Calculated properties

crystal	space group	method	ΔHf [eV atom⁻¹]	experiment
ZnInGaGeAs4	I-4, tetragonal	hybrid DFT (HSE06)	-0.30	-
LiCo4AlO8	F-43m, cubic	r2SCAN+U	-1.76	-
delafossite cuprous ferrite	-	r2SCAN+U+rVV10	-1.27	formation enthalpy = -122.5 kcal/mol (298 K)
Ga4Bi3As	I-42m, tetragonal	DFT (r2SCAN)	-0.10	-
Y2Zr3Pt6Sb6	Cm, monoclinic	DFT (r2SCAN)	-1.12	-
arsenic triselenide	Pnma, orthorhombic	r2SCAN+rVV10	-0.10	As2Se3 (phase not stated): formation enthalpy = -102.6 kJ/mol
BeAlBS4	I-4, tetragonal	DFT (r2SCAN)	-0.91	-
chromium diboride	R-3m, rhombohedral	DFT (r2SCAN)	-0.34	CrB2 (P6/mmm): formation enthalpy = -130 kJ/mol (298 K)
BaCu6O4	P2_1/c, monoclinic	r2SCAN+U	-1.00	-
LiAlW2Si3N8	Pm, monoclinic	DFT (r2SCAN)	-1.13	-
MoPt2	Immm	DFT (r2SCAN)	-0.39	-
HfTiVO6	P4_2nm, tetragonal	r2SCAN+U	-3.17	-
rocksalt indium monoselenide	-	r2SCAN+rVV10	-0.56	InSe (R3m): formation enthalpy = -118 kJ/mol (at 298 K)
Sc3IrO6	R-3, rhombohedral	r2SCAN+rVV10	-3.08	-
LiIn3AlSnSb3	Cm, monoclinic	DFT (r2SCAN)	-0.25	-
YBi15O24	Pm, monoclinic	DFT (r2SCAN)	-1.42	-